When HfTiSi2 in P21/m (+1.6% biaxial strain in the (001) plane) is calculated with DFT (LDA), the N(E) within ~0.2 eV of E$_F$ is 0.280 states/eV per atom.
We ran WC on rhombohedral ZnPtF$_6$ in R$\bar{3}$ (under uniaxial strain of -0.5% in the [11$\bar{2}$0] direction) and found that its V/N is 12.2 A^3/atom. As measured, unstrained ZnPtF6 (R-3) has a volume of 12.37 Å³/atom (diffraction).
We ran optB88-vdW on diamond cubic tin (remark: without LO-TO splitting) and found that its maximum zone-center phonon frequency (no LO-TO splitting) is 175 cm^-1. Experimentally, Sn (alpha (diamond cubic), Fd-3m) has a highest zone-centre phonon of 196.7 cm⁻¹ (film, 300 K, Raman mapping).
We ran GW (G₀W₀@PBE) on rhombohedral Zr$_2$Fe$_2$AsI in R3m and found that its computed band gap is 0.25 eV.
We ran HSE06@PBE on monoclinic ordered In₀.₅Ga₀.₅AlSe₃ in Cm, monoclinic (-1.2% (001) biaxial strain) and found that its computed smallest valence-to-conduction band gap at the same k-point is 2.097 eV.
When orthorhombic Si$_2$N$_2$O (disilicon dinitride oxide) in Cmc2$_1$ (under uniaxial strain of -2.4% in the [100] direction) is calculated with DFT-PBEsol (remark: doubtful), the harmonic mean of the directional hole effective masses is 2.647 m₀.
When cubic cesium lead bromide is calculated with DFT (LDA), the C44 is 3.83 GPa, the polycrystalline Poisson's ratio ν (Hill average) is 0.333, the aggregate compressional wave velocity V$_P$ is 2.752 km s⁻¹, the speed of sound (shear waves, polycrystal) is 1.376 km s⁻¹ and the Θ$_D$ (elastic) is 136.5 K. Measurements on it find a C44 of 2.45 GPa (at 420 K, by inelastic neutron scattering, on a single crystal).
We ran DFT-PBEsol on Ag5PS4 in Cmc21 and found that its V/N is 19.4 A^3/atom.